First-principles data

With SevenNet-0 (machine-learned potential), we obtain for ZrSiC2 (space group P3m1) a C44 of 33.97 GPa, a VRH Poisson's ratio of 0.363, a polycrystalline P-wave velocity of 7.738 km/s, a v_t (polycrystal) of 3.584 km/s and an elastic-constant Debye temperature T_D of 507.0 K.
Measurements on In2S3 (I41/amd) find an electronic permittivity of 6.5. Measurements on In2S3 (γ, P-3m1) find a refractive index of 2.84 (300 K, Sb-doped). Calculations on monoclinic In₂S₃ (space group Cc) with DFT-PBEsol yield a softest optical mode frequency at q = 0 (negative if unstable) of 46.94 1/cm, an average high-frequency dielectric constant of 6.277 and a direction-averaged n(0) of 2.505.
Calculations on a 2D form of In₂Sb₄Te₉ with RPBE yield a theoretical energy gap of 0.16 eV.
When Si (Fd-3m) is measured, the volume is 20.02 Å³/atom (diffraction). Calculations on diamond cubic Si (space group Fd-3m) with DFT-r2SCAN yield an average volume per atom of 20.1 Å³/atom.